First-principles data

* LaIrH6 in R-3m, -1.2% biaxial strain in the (11-20) plane: r²SCAN theoretical smallest direct gap 3.290 eV
* Mg2Cd2ZnTe5 in No. 160, shear strain of +3.38% between the [0001] and [1-100] directions: HSE12 theoretical smallest direct gap 2.302 eV
* ZnSiS3 in No. 148: GW (G0W0 from r²SCAN) theoretical smallest direct gap 3.115 eV
* TiGeO4 in No. 119, under biaxial strain of +2% in the (001) plane: HSE06 theoretical smallest direct gap 4.225 eV
* SnSi2 in No. 119, at a pressure of 2 GPa: HSE12 theoretical smallest direct gap 1.015 eV
* Na2PtSe2 in Cmc21, +2.4% uniaxial strain along [010], other dimensions held: GW (G0W0 from r²SCAN) theoretical smallest direct gap 2.611 eV
* tungstenite (tungsten(IV) sulfide) in No. 194: HLE16 theoretical smallest direct gap 1.647 eV; vs expt.: smallest direct gap = 2.0 eV (300 K, A exciton transition energy, exciton binding not added)
* LiBr (lithium bromide) in No. 136: sX-LDA theoretical smallest direct gap 5.561 eV; vs expt.: LiBr (NaCl structure, Fm-3m): band gap = 7.6 eV
* Sc2C3N6 in No. 167: HSE06 theoretical smallest direct gap 4.746 eV
* monoclinic HfO2 in P21/c, +3% uniaxial strain along [001]: HSE12 theoretical smallest direct gap 6.313 eV; vs expt.: unstrained HfO2 (monoclinic, P21/c): smallest direct gap = 5.61 eV (powder, 300 K, diffuse reflectance)
* AgNO3 (lunar caustic) in No. 161: LDA theoretical smallest direct gap 1.561 eV
* CuAlSTe in No. 9: v2-sregTM theoretical smallest direct gap 1.641 eV
* LiTaIrAl in No. 216, at a pressure of 4 GPa: LDA theoretical smallest direct gap 1.241 eV
* Ca4BiS2I in No. 139: TPSSh theoretical smallest direct gap 1.734 eV
* Ag2InGaS4 in No. 121: HSE06 theoretical smallest direct gap 1.560 eV
* Cs2AuAs in No. 63, at a pressure of 8 GPa: HISS+SOC theoretical smallest direct gap 1.258 eV
* ZnHgSn2O6 in No. 146, fixed ZnHgPb2O6 cell: GW (G0W0 from r²SCAN) theoretical smallest direct gap 1.073 eV
* AgBiO2 in No. 12: r²SCAN+D4 theoretical smallest direct gap 2.594 eV
* IrSbTe in No. 29: BEEF-vdW theoretical smallest direct gap 0.869 eV
* Cs2Ag2SeTe in No. 187: HSE06 theoretical smallest direct gap 0.833 eV, hole mass (harmonic mean over directions) 0.238 m_e
* BSi2P in I-42d, +2.4% uniaxial strain along [100], other dimensions held: r²SCAN50 theoretical smallest direct gap 2.866 eV
* Cu2O in Cmcm: HSE06 theoretical smallest direct gap 2.400 eV; vs expt.: Cu2O (Pn-3m): band gap = 2.17 eV
* Pb3ZnTe4 in No. 12: HSE06 theoretical smallest direct gap 1.167 eV
* InAlP2 in No. 115: HSE06 theoretical smallest direct gap 2.163 eV; vs expt.: In0.5Al0.5P (zincblende random alloy, F-43m): smallest direct gap = 2.6 eV (film, low-temperature optical absorption)
* In2Al3As5 in I-4m2, at 2 GPa: r²SCANh theoretical smallest direct gap 2.082 eV
* Rb2Li2ZnCdSe4 in No. 21, fixed Rb2Li2MgZnSe4 cell: SCAN+rVV10 theoretical smallest direct gap 2.238 eV
* alpha-divanadium pentoxide in No. 59, +4.5% uniaxial deformation along [010], cell otherwise fixed: HSE06 (remark: doubtful: it relaxed to a cell whose proportions differ from the given one's by over 8%) theoretical smallest direct gap 3.995 eV, energy relative to the unstrained cell 14.72 meV/atom, uniaxial stress, positive in tension 7.461 GPa; vs expt.: unstrained V2O5 (Pmmn): smallest direct gap = 2.3 eV (powder, diffuse reflectance)
* LiNbO3-type magnesium titanium trioxide in No. 161, under biaxial strain of +1% in the (10-10) plane: DD-r²SCANH theoretical smallest direct gap 6.046 eV; vs expt.: unstrained MgTiO3 (R-3): band gap = 3.7 eV (298 K)
* Cs2PoI6 in I4/m, +1.5% biaxial strain in the (001) plane: r²SCAN theoretical smallest direct gap 2.122 eV
* ScSF in No. 62: HSE06 theoretical smallest direct gap 3.273 eV
* Cd3ZnS2Se2 in No. 160: HSE06 theoretical smallest direct gap 1.744 eV
* 1T-hafnium(IV) sulfide, at a pressure of 6 GPa: B3LYP theoretical smallest direct gap 2.872 eV